Simulation summary

TiHfCN (P3m1) by r2SCAN meta-GGA → Debye temperature Θ$_D$ from the average sound velocity 586.0 K
hcp Mg (P63/mmc), +4.5% biaxial strain in the (10-10) plane by EAM (force field) → V/N 24.1 Å³/atom; vs measured: unstrained Mg (P63/mmc): volume = 23.79 Å³/atom (diffraction)